First-principles data

| Crystal | Space group | System | Functional | Remark | Result | experiment |
|---|---|---|---|---|---|---|
| indium gallium antimonide In₃GaSb₄ | R3m | neutral In-site vacancy (site 1 of 3), 32 atoms per supercell, pure elements as reference | optB88-vdW | doubtful: it includes the strain energy of another functional's geometry | E_f 1.56 eV | - |
| intermetallic Ni₄AuCuSn₂ | R3̄m | - | MACE-MPA-0 (machine-learned potential) | - | C44 27.67 GPa; Poisson's ratio (Hill) 0.418 | - |
| intermetallic NiPt(100) surface | C2/m | 8.7 Å thick film | CHGNet 0.3.0 (machine-learned potential) | - | surface formation energy 1.24 J/m^2 | - |
| carbon (C) | R3̄m | 2D sheet, number of layers: 2 | r2SCAN | - | E_vac − E_F 4.32 eV | C (bilayer graphene on H-terminated SiC, P63/mmc): work function 4.92 eV (few layers, 2 layers, frequency-modulated Kelvin probe force microscopy) |
| LuCoMnSi2 | I-4m2 | Y substituting for Lu, 1 in 5 | PBE | - | substitutional energy -0.13 eV | - |
| Ta2O5 | Cmmm | W substituting for Ta, 25% W | r2SCAN | doubtful | total spin moment per cell 0.315 Bohr magnetons; largest local magnetic moment (spin contribution) 0.236 Bohr magnetons | - |
| HfZr3O8 | I-42m | neutral O interstitial, 24-atom cell, from the pure elements | PBEsol | - | E_f 1.94 eV | - |
| CN₃Ti₄ | Pm3̄m | - | GFN1-xTB (tight binding) | - | shear modulus (VRH average) 118.4 GPa; isotropic Young's modulus in the Voigt–Reuss–Hill (VRH) scheme 306.3 GPa; ΔH_mix relative to TiN (Fm3̄m) and TiC (Fm3̄m) -42.42 meV atom⁻¹; Poisson's ratio (Hill) 0.294; aggregate compressional wave velocity V_P 8.629 km s⁻¹; polycrystalline shear wave velocity 4.662 km s⁻¹ | - |
| orthorhombic PdS2 | Pbca | sheet, 2 layers | optB88-vdW | - | ionization potential 5.38 eV | - |
| rutile germanium dioxide(100) surface | P4₂/mnm | 8.8 Å thick film | HSE06@PBE | - | calculated bandgap 4.15 eV | bulk GeO2 (rutile, P42/mnm): band gap 4.68 eV |
| GeSiTi₂(100) surface | Pmn2₁ | 7.3 Å thick film | rSCAN | - | E_vac − E_F 4.03 eV | - |
| indium gallium arsenide InGa₂As₃ | Imm2 | (100)-oriented surface, 4.1 Å thick film | r2SCAN+D3(BJ)-ATM | - | surface formation energy 0.62 J/m^2 | - |
| W4SeS7 | R3m | - | PBE+D3(BJ) | - | heat of formation -0.91 eV atom⁻¹ | - |
| strontium palladium oxide Sr₂PdO₃ | Immm | (001)-oriented surface, 12.7 Å thick film | PBE | - | electron affinity χ 2.50 eV | - |
| cadmium zinc telluride Cd₃ZnTe₄ | P4̄3m | neutral Cd-on-Zn antisite, 32 atoms per supercell, pure elements as reference | r2SCAN | - | E_f -0.03 eV | - |
| B2 FeTi | - | - | PBEsol | - | Poisson's ratio (Hill) 0.291; aggregate compressional wave velocity V_P 7.058 km s⁻¹; polycrystalline shear wave velocity 3.833 km s⁻¹; elastic-constant Debye temperature T_D 550.7 K | Debye temperature 529 K (CsCl type, Mossbauer lattice temperature from 78-295 K slope, bare Fe atom mass assumed, 57Fe Mossbauer recoil-free fraction) |
| lead cadmium telluride PbCdTe₂ | R3̄m | (112̄0)-oriented surface, 8.8 Å thick film | LDA | doubtful: it includes the strain energy of another functional's geometry | surface formation energy 0.40 J/m^2 | - |
| scandium indium aluminum nitride Sc₄In₂AlN₇ | R3m | neutral N-site vacancy (site 4 of 7), cell size N_atoms = 42 | PBE | - | average outward breathing displacement of the defect's nearest neighbours 0.096 Å; maximum host-atom displacement Δr_max 0.099 Å | - |
| C₅HfSi₄(100) surface | I4̄ | 7.1 Å thick film | LDA | - | ionization potential 5.40 eV | - |
| hafnium oxide (HfO₂) | Pca2₁ | (100)-oriented surface, 5.3 Å thick film | PBE0@PBE | - | calculated lowest direct band-gap energy E_dir 6.634 eV | bulk HfO2 (monoclinic, P21/c): smallest direct gap 5.61 eV (powder, 300 K, diffuse reflectance) |
| CIn₂Te | R3m | neutral In-on-Te antisite, -1% biaxial strain in the (0001) plane of the ordered structure, 28-atom supercell, referenced to the pure elements | r2SCAN | doubtful: it includes the strain energy of another functional's geometry | E_f 1.65 eV | - |
| Al₃Ga₂InNP₅ | Cm | - | PBE | - | volume 20.0 A^3/atom | - |
| AgCu5Sn2 | Pmm2 | - | AM05 | - | DOS within ~0.4 eV of E_F 0.255 states/eV per atom | - |
| Mg4ZrTiO8 | C2/m | neutral Mg vacancy (6-fold site), 28-atom cell | PBEsol | - | total spin moment per cell 2 Bohr magnetons; largest local magnetic moment (spin contribution) 0.440 Bohr magnetons | - |